Calculated properties

## Mn2VSi in F-43m
PBEsol results
remark: doubtful
mean density of states in a window of roughly ±0.4 eV centred on EF: 1.352 states/eV per atom
spin polarisation of the electronic states near the Fermi level: 29.79 %
largest single-site spin moment (m_max): 1.600 μB

## Sn2MoWO8 in Imm2, 1 + 1 superlattice
r2SCAN results
strong-absorption edge at α = 10 × 10⁴ cm⁻¹: 1.088 eV
reflectance at 589 nm: 10.45 %
n(589 nm): 1.944
imaginary part of the refractive index at 589 nm: 0.123
n(193 nm): 2.124
imaginary part of the refractive index at 193 nm: 0.869

## KO3Ta in Pm-3m
r2SCAN results
remark: doubtful: two programs disagree under PBEsol
strong-absorption edge at α = 10 × 10⁴ cm⁻¹: 3.417 eV
n(193 nm): 2.033
imaginary part of the refractive index at 193 nm: 1.614
lab value: refractive index = 2.24 (cubic perovskite, at 633 nm, 298 K)

## As2Nb in C2/m
r2SCAN results
lattice constant a: 9.375 angstrom
unit-cell parameter b: 3.416 angstrom
lattice constant c: 7.841 angstrom
mass density: 7.376 g/cm^3
nearest-neighbor distance averaged over all atoms: 2.610 angstrom
interaxial angle β in the conventional cell: 119.5 °
lab value: a = 9.354, b = 3.381, c = 7.799 Å (on the paper's own axes), density = 7.41 g/cm³ (monoclinic)

## Al4PdRh in P4/mmm, 1/1 superlattice
PBEsol results
V/N: 16.8 Å^3/atom

## Cu3Sn in I4/mmm
PBEsol results
V/N: 13.8 Å^3/atom
lab value: Cu3Sn (Cmcm): volume = 14.29 Å³/atom (293 K, diffraction)

## Ag2AlGaS4 in P3m1, 3/3 superlattice
HSE06 results
mass density: 4.896 g/cm^3
nearest-neighbor distance averaged over all atoms: 2.429 angstrom
lattice constant a: 3.547 angstrom
lattice constant c: 41.14 angstrom
mean separation ⟨d⟩ between aluminum and its 6 closest neighbors: 2.429 angstrom
mean separation ⟨d⟩ between gallium and its 6 closest neighbors: 2.455 angstrom

## AgAuBa2F2O4Sr2 in C2/m, 4/4 superlattice
SevenNet-l3i5 (machine-learned potential) results
bulk modulus B: 40 GPa

## CdO6Ti2Zn in R3, 1/1 superlattice
MACE-MPA-0+D3(BJ) (machine-learned potential) results
elastic Debye temperature θD: 503.0 K

## HfN2Nb4Zr in P4mm, 1/1 superlattice
r2SCAN results
mean density of states in a window of roughly ±0.4 eV centred on EF: 0.776 states/eV per atom

## Co2PtAl3 in P4/mmm
r2SCAN results
mean density of states in a window of roughly ±0.4 eV centred on EF: 0.358 states/eV per atom

## AlB2Ni2 in Cmmm
r2SCAN results
V/N: 9.1 Å^3/atom

## F2SSc2Se in P21/m, 2/2 superlattice
PBEsol results
mh* (harmonic average over directions): 0.461 m0

## TaAu4Ag in P4/mmm
PET-MAD-S 1.6 (machine-learned potential) results
formation energy from the elements: -0.08 eV per atom

## CoIrMo2Rh2Ta2 in Pmmm, 2/2 superlattice
PBEsol results
mean density of states in a window of roughly ±0.4 eV centred on EF: 0.848 states/eV per atom

## Ni4Si in I4/m
PBEsol+SOC results
mean density of states in a window of roughly ±0.4 eV centred on EF: 1.147 states/eV per atom